DFT-PBEsol run on silver subfluoride (Ag2F) [P-3m1], +2% uniaxial strain along [1-100] finished: volume = 14.5 Å³/atom; vs measured: unstrained Ag2F (P-3m1): volume 14.56 Å³/atom (diffraction)
DFT-PBEsol run on CaCl2-type CaBr2 [Pnnm] finished: transverse speed of sound in a polycrystal = 1.717 km/s, elastic Debye temperature = 179.9 K
DFT-r2SCAN run on zinc-blende BP finished: volume = 11.6 Å³/atom; vs measured: volume 11.77 Å³/atom (diffraction)
DFT-PBE run on Al2N [I41/amd] finished: density of states within about 0.2 eV of the Fermi level = 0.385 states/eV per atom
DFT-PBEsol run on L12 TiPd3, on the lattice of TiZn3 finished: mean Fermi velocity = 2.578 10⁵ m/s, Drude plasma energy (mean over directions) = 2.651 eV, resistivity times mean free path, ρλ (mean over directions) = 31.51 10⁻¹⁶ Ω m²
DFT-PBEsol run on YAg [Pm-3m] finished: bulk modulus = 76 GPa; vs measured: bulk modulus 70.1 GPa (single crystal, from measured single-crystal elastic constants)
RPBE run on 3C-GaP, at 1 GPa finished: hole mass (harmonic mean over directions) = 0.197 m_e; vs measured: GaP (F-43m) at ambient pressure: hole mass 0.6 m_e (single value)
PET-OMat-S+D3(BJ) (machine-learned potential) run on Ga2AlP2N [Cm] finished: lowest optical phonon at the zone centre (negative if imaginary) = 111.7 cm⁻¹, mean lattice thermal conductivity at 300 K = 29.66 W/(m K), mean lattice thermal conductivity at 300 K with a single isotope of each element = 30.34 W/(m K)